Computed values

formula & symmetry & case & theory & remark & result & measured \\
\hline
ordered In$_{0.5}$Ga$_{0.5}$Sb & P3m1 & - & PET-OMAD-S (machine-learned potential) & - & energy of formation -0.08 eV per atom & - \\
ordered In$_{0.625}$Ga$_{0.375}$Te & C2 & +1.6% biaxial strain in the (100) plane, other dimensions held & GGA-PBEsol & doubtful: the gap is so narrow that the bands may be crossed or inverted & calculated smallest direct gap 0.441 eV & - \\
ZrCrMnOs & I$\bar{4}$m2 & on the lattice of ZrMoMnOs & LDA & doubtful & net moment 0.10 μB per atom & - \\
Mg2Pb & Fm-3m & on the lattice of Mg2Sn & GGA-PBEsol & doubtful & density of states within about 0.2 eV of the Fermi level 0.088 states/eV per atom & - \\
Cr$_4$GaInC$_2$ & P$\bar{6}$m2 & - & r²SCAN & doubtful: it includes the strain energy of another functional's geometry & energy of formation 0.08 eV per atom & - \\
VCoSi & F$\bar{4}$3m & +1% uniaxial strain along [001] & GGA-PBE & - & energy relative to the unstrained cell 0.967 meV/atom; uniaxial stress, positive in tension 2.386 GPa & - \\
Sr$_2$FeCuO$_6$ & Fm$\bar{3}$m & - & PET-OMat-S (machine-learned potential) & - & lowest optical phonon at the zone centre (negative if imaginary) -63.53 cm⁻¹ & - \\
TiTaNbC3 & I4mm & - & SevenNet-l3i5 (machine-learned potential) & - & energy of formation -0.72 eV per atom & - \\
HgTi$_3$ & Pm$\bar{3}$m & - & PET-OMAD-S (machine-learned potential) & - & shear modulus (Hill average) 35.18 GPa; Young's modulus (Hill average) 96.13 GPa; elastic constant C11 143.2 GPa; elastic constant C12 108.4 GPa; elastic constant C44 56.18 GPa; Poisson's ratio (Hill average) 0.366 & - \\
AsNbO$_4$ & Pmn2$_1$ & +2.4% uniaxial strain along [001] & HSE06@PBE & - & calculated band gap 4.12 eV & - \\
CuGaO$_2$ & P3m1 & at 4 GPa & r²SCAN+D4 & - & mean Fermi velocity 1.472 10⁵ m/s; spin polarisation near the Fermi level -54.54 %; largest spin moment on one atom 0.149 μB & - \\
Nb$_3$W$_3$C$_5$ & Cm & +1.6% uniaxial strain along [100] & GGA-PBE & - & volume 11.8 Å³ per atom & - \\
CdSn$_2$GeO$_4$ & Cm & - & HSE06@PBE & - & calculated smallest direct gap 1.318 eV & - \\
ordered Ta$_{0.5}$Nb$_{0.5}$ & Cmmm & - & PET-OMat-S (machine-learned potential) & - & bulk modulus 176 GPa & - \\
ordered In$_{0.75}$Ga$_{0.25}$As & R3m & - & GGA-PBEsol & - & energy of formation -0.21 eV per atom & - \\
Cs$_2$NiO$_2$ & I4/mmm & - & GGA-PBEsol & - & lattice constant a 4.353 Å; lattice constant c 13.39 Å; density 4.665 g/cm³; mean distance to the nearest neighbour 2.219 Å; shortest distance from Cs to its first shell of neighbours 3.025 Å; longest distance from Cs to its first shell of neighbours 3.093 Å & a = 4.407, c = 13.561 Å (298 K, powder X-ray diffraction) \\